{"compound": "Nb2W3Co4", "space_group": "#164", "method": "r²SCAN", "formation energy [eV per atom]": 0.09}
{"compound": "In2GeO", "space_group": "I-42d", "method": "MACE-MPA-0 (machine-learned potential)", "formation energy [eV per atom]": -0.51}
{"compound": "Cd2InGa3O8", "space_group": "R-3m", "method": "PBEsol", "formation energy [eV per atom]": -1.65}
{"compound": "In3AuBi4", "space_group": "#121", "method": "PET-OMAD-S (machine-learned potential)", "formation energy [eV per atom]": 0.16}
{"compound": "Cs2MoOF5", "space_group": "#107", "method": "optB88-vdW", "formation energy [eV per atom]": -3.00}
{"compound": "InAl2P2Sb", "space_group": "P3m1", "method": "LDA", "remark": "doubtful: it includes the strain energy of another functional's geometry", "formation energy [eV per atom]": -0.27}
{"compound": "RbAuO2", "space_group": "#12", "method": "PBEsol+D3(BJ)", "formation energy [eV per atom]": -0.83}
{"compound": "PbSi5C6", "space_group": "P-4m2", "method": "PET-OMat-S (machine-learned potential)", "formation energy [eV per atom]": 0.12}
{"compound": "Zr3TaN4", "space_group": "#25", "method": "rVV10", "remark": "doubtful: it includes the strain energy of another functional's geometry", "formation energy [eV per atom]": -1.58}
{"compound": "SrCaC2O6", "space_group": "R-3", "method": "PBEsol", "formation energy [eV per atom]": -2.35}
{"compound": "Ca2CuAl3", "space_group": "#166", "method": "PBEsol", "formation energy [eV per atom]": -0.30}
{"compound": "LaPb2", "space_group": "#141", "method": "LDA", "formation energy [eV per atom]": -0.43, "experimental value": "LaPb2 (phase not stated): formation enthalpy = -180.8 kJ/mol (direct isoperibol calorimetry)"}
{"compound": "A15 niobium-tin", "method": "RPA@r2SCAN", "formation energy [eV per atom]": -0.26, "experimental value": "NbSn0.3333 (alloy, Pm-3n): formation enthalpy = -21.59 kJ/mol (298 K, Knudsen effusion mass spectrometry at high temperature)"}
{"compound": "HfTiZn", "space_group": "#129", "method": "optB88-vdW", "formation energy [eV per atom]": -0.02}
{"compound": "InGa5Sb4As2", "space_group": "#1", "method": "r²SCAN", "formation energy [eV per atom]": -0.27}
{"compound": "Zr2TiPd3Zn6", "space_group": "#44", "method": "SevenNet-0 (machine-learned potential)", "formation energy [eV per atom]": -0.46}
{"compound": "SrPd5", "space_group": "#191", "method": "PBEsol", "formation energy [eV per atom]": -0.34}
{"compound": "CaAgIn2", "space_group": "#160", "method": "HSE06", "formation energy [eV per atom]": -0.29}
{"compound": "Au2SiSe3", "space_group": "Cc", "method": "PBEsol", "formation energy [eV per atom]": -0.14}
{"compound": "La4Al2O", "space_group": "I4/mmm", "method": "r²SCAN", "formation energy [eV per atom]": -1.05}
{"compound": "Pd2AgSn", "space_group": "#225", "method": "LDA", "formation energy [eV per atom]": -0.40}
{"compound": "ordered PbSnS1.5Se0.5", "space_group": "#8", "method": "HSE06", "formation energy [eV per atom]": -0.46}
{"compound": "FeGa", "space_group": "#221", "method": "SevenNet-0 (machine-learned potential)", "formation energy [eV per atom]": -0.14}
{"compound": "RuSbAs", "space_group": "#14", "method": "optB88-vdW", "remark": "doubtful: it includes the strain energy of another functional's geometry", "formation energy [eV per atom]": -0.11}